Simulation summary

Formula & Space group & experiment & Theory & Result \\
\hline
Li2AlH5 & Cmcm & - & r²SCAN & convex hull distance ΔE_hull 20 meV atom⁻¹; cohesive energy per atom 2.58 eV/atom; density 1.01 g/cm³ \\
B4 MgSe & - & MgSe (Fm-3m): bulk modulus = 62.8 GPa (powder, energy-dispersive X-ray diffraction under pressure); MgSe (rock salt, Fm-3m): density = 4.2 g/cm³ & r2SCAN+rVV10 & shear elastic modulus 16.8 GPa; Young's modulus of elasticity 45.4 GPa; Poisson's ratio 0.35; density 3.29 g/cm³; bulk modulus 50.9 GPa; universal anisotropy index (5G_V/G_R + K_V/K_R − 6) 0.08 \\
Pd3Zr & Pm-3m, #221 & - & r²SCAN & shear elastic modulus 81.8 GPa; Young's modulus of elasticity 214 GPa; Poisson's ratio 0.31; density 10.7 g/cm³; bulk modulus 187 GPa; universal anisotropy index (5G_V/G_R + K_V/K_R − 6) 0.28 \\
AlRhFeTa & F-43m, #216 & - & r²SCAN & heat of formation -0.6 eV/atom \\